At the DFT (r2SCAN) level, Ga$_4$Al$_{20}$SiAs$_{11}$Sb$_{12}$ (space group P3m1) shows a lattice parameter a of 8.363 angstrom and a unit-cell edge length c of 20.67 angstrom.
At the DFT (PBEsol) level, PoS (polonium sulfide) (space group P1) shows a lattice parameter a of 4.043 angstrom, a length of lattice vector b of 4.279 angstrom and a unit-cell edge length c of 10.79 angstrom.
According to DFT (r2SCAN), Sr$_3$Ga$_2$Sn$_3$ (space group P2$_1$/m) has a lattice parameter a of 4.722 angstrom, a length of lattice vector b of 16.11 angstrom and a unit-cell edge length c of 6.575 angstrom.
At the DFT (r2SCAN) level, lead substituting for silicon ($\mathrm{Pb_{Si}}$) (site 2 of 4) in RuSi$_4$P$_4$ (space group P1) (1/16 substitution) shows a lattice parameter a of 4.973 angstrom, a length of lattice vector b of 5.712 angstrom, a unit-cell edge length c of 6.215 angstrom, a doped-site bond distance d$_{avg}$, averaged over the 4 nearest neighbours of 2.567 angstrom and a ΔV/V (per-atom volumes) of 2.385 %.
At the r2SCAN+rVV10 level, ordered MoS$_{0.5}$SeTe$_{0.5}$ (space group R3m) shows a lattice parameter a of 3.329 angstrom and a unit-cell edge length c of 39.39 angstrom.
Experimentally, GdH2O2Cl (P21/m) has a = 6.18, b = 3.757, c = 6.734 Å (293 K, X-ray diffraction, on the paper's own axes). At the DFT (PBEsol) level, GdH$_2$O$_2$Cl (space group P2$_1$/m) shows a lattice parameter a of 6.154 angstrom, a length of lattice vector b of 3.689 angstrom and a unit-cell edge length c of 6.579 angstrom.
According to DFT (r2SCAN), Cd substituting for Mg (6-fold site) in Mg2Mo3O8 (space group P63mc) (1 in 4) (remark: doubtful: a label or description may not fit the structure that was computed) has a lattice parameter a of 5.755 angstrom, a unit-cell edge length c of 10.68 angstrom, a doped-site bond distance d$_{avg}$, averaged over the 6 nearest neighbours of 2.291 angstrom and a ΔV/V (per-atom volumes) of 3.345 %.
At the DFT (r2SCAN) level, Al substituting for Ga in In2GaN3 (space group Cc) (1 in 6) shows a lattice parameter a of 10.26 angstrom, a length of lattice vector b of 5.933 angstrom, a unit-cell edge length c of 6.454 angstrom, a doped-site bond distance d$_{avg}$, averaged over the 4 nearest neighbours of 1.916 angstrom and a ΔV/V (per-atom volumes) of -0.510 %.
According to DFT (r2SCAN), ordered GaP$_{0.125}$As$_{0.5}$Sb$_{0.375}$ (space group R3m) has a lattice parameter a of 4.116 angstrom and a unit-cell edge length c of 80.72 angstrom.
According to DFT (r2SCAN), Br substituting for Te (next to 2 Cu and 2 Zr) in Cu2ZrTe3 (space group C2/m) (1 in 12) has a lattice parameter a of 20.49 angstrom, a length of lattice vector b of 4.075 angstrom, a unit-cell edge length c of 7.374 angstrom, a doped-site bond distance d$_{avg}$, averaged over the 4 nearest neighbours of 2.779 angstrom and a ΔV/V (per-atom volumes) of -0.167 %.
At the DFT (r2SCAN) level, Ca$_2$Cu$_3$ZnGa$_4$ (space group P$\bar{4}$m2) shows a lattice parameter a of 4.170 angstrom and a unit-cell edge length c of 10.18 angstrom.
According to r2SCAN+D3(BJ), TaNb2MoS8 (space group Cm) has a lattice parameter a of 25.08 angstrom, a length of lattice vector b of 3.291 angstrom and a unit-cell edge length c of 5.720 angstrom.
At the DFT (PBEsol) level, Mn substituting for Cr in PdCr2Te4 (space group I41/amd) (1 in 8) shows a lattice parameter a of 7.838 angstrom, a unit-cell edge length c of 11.06 angstrom, a doped-site bond distance d$_{avg}$, averaged over the 6 nearest neighbours of 2.661 angstrom and a ΔV/V (per-atom volumes) of -0.235 %.
According to DFT (r2SCAN), Sr$_6$In$_2$NF (space group Fm$\bar{3}$m) has a lattice parameter a of 10.58 angstrom.
At the DFT (PBEsol) level, silver substituting for platinum ($\mathrm{Ag_{Pt}}$) (6-fold site) in RbPt$_2$S$_3$ (space group R$\bar{3}$m) (1/8 substitution) shows a lattice parameter a of 7.126 angstrom, a unit-cell edge length c of 19.75 angstrom, a doped-site bond distance d$_{avg}$, averaged over the 6 nearest neighbours of 2.509 angstrom and a ΔV/V (per-atom volumes) of 0.533 %.
At the hybrid DFT (HSE06) level, HfTiS4 (space group P21) shows a lattice parameter a of 5.943 angstrom, a length of lattice vector b of 6.165 angstrom, a unit-cell edge length c of 6.210 angstrom, a mass density of 5.240 g/cm³, a mean nearest-neighbour distance of 2.434 angstrom and a lattice angle β of the conventional cell of 98.96 °.